Computed values

tetragonal Y$_2$MnSe$_4$ in #141, $\mathrm{Fe_{Mn}}$ defect, 1 in 4 / r2SCAN+rVV10 (remark: doubtful: the cell isn't fully relaxed) / substitutional energy 1.63 eV
tetragonal Cs$_2$SnCl$_2$I$_2$ in #139, neutral $\mathrm{Sn_{I}}$ defect, 35-atom cell / DFT (PBEsol) / calculated widest DOS gap near the Fermi level E$_F$ 0.549 eV / calculated highest occupied to lowest unoccupied eigenvalue gap 0.549 eV [measured: undoped Cs2SnCl2I2 (I4/mmm): optical gap = 2.62 eV]
CuAlSe2 in R3m, (11-20) surface, 7.9 Å film / MACE-MPA-0 (machine-learned potential) / specific surface energy 0.23 J m⁻²
trigonal CsHgAlF$_6$ in #149, neutral $\mathrm{H_{i}}$ defect, 27-atom cell / DFT (PBEsol) / total spin magnetic moment of the cell 1 μ_B / largest local magnetic moment (spin contribution) 0.301 μ_B
tetragonal Ir$_2$Pt in #139, $\mathrm{Pd_{Pt}}$ defect, 1 in 9 / DFT (r2SCAN) / a-axis lattice constant 2.737 Å / unit cell dimension c 11.67 Å / mean dopant-site bond length (CN = 12) 2.771 Å / atomic volume change ΔΩ/Ω$_0$ -0.119 %
(001)-oriented orthorhombic BaSrGe$_3$ surface in #63, 8.4 Å film / hybrid DFT (HSE06) / N(E) within ~0.2 eV of E$_F$ 0.324 states/eV per atom
Sr2PdZn in R3m, neutral Zn-on-Pd antisite, 28-atom cell / vdW-DF2 / N(E) within ~0.4 eV of E$_F$ 0.673 states/eV per atom
Rb2PdSSe in Cmc21, neutral H interstitial, 30-atom cell / DFT (PBEsol) / calculated widest DOS gap near the Fermi level E$_F$ 0.654 eV / calculated highest occupied to lowest unoccupied eigenvalue gap 0.000 eV
trigonal Zr$_6$PdSn$_2$ in #157 / DFT (r2SCAN) / N(E) within ~0.4 eV of E$_F$ 0.890 states/eV per atom
tetragonal Sr$_2$Ag$_3$Zn$_4$Sn in #115, neutral $\mathrm{V_{Sr}}$ defect, 30-atom cell / DFT (r2SCAN) / N(E) within ~0.4 eV of E$_F$ 0.394 states/eV per atom
monoclinic PbGaF$_5$ in #15 / DFT (PBEsol) / hole effective mass (harmonic mean over directions) 2.373 m_e
monoclinic Ga$_2$Al$_6$As$_5$Sb$_3$ in #8, neutral $\mathrm{As_{Ga}}$ defect (next to 2 As and 2 Sb), 32-atom cell, from the pure elements / hybrid DFT (HSE06) (remark: doubtful: it includes the strain energy of another functional's geometry) / formation energy E$_f$ 2.01 eV